| Crystal | Space group | System | Functional | Volume [Å³/atom] | expt. |
|---|---|---|---|---|---|
| zinc blende indium monoantimonide | - | P = 2 GPa | PET-OMAD-S (machine-learned potential) | 33 | InSb (F-43m) at ambient pressure: volume 33.98 Å³/atom (diffraction) |
| D022 NbAl3 | I4/mmm | at 10 GPa | DFT (PBEsol) | 15 | - |
| AuInO2 | P63/mmc | - | PET-OMAD-S (machine-learned potential) | 15 | - |
| HfSiC$_{2}$ | R3m | +1% [0001] uniaxial strain | r2SCAN meta-GGA | 13 | - |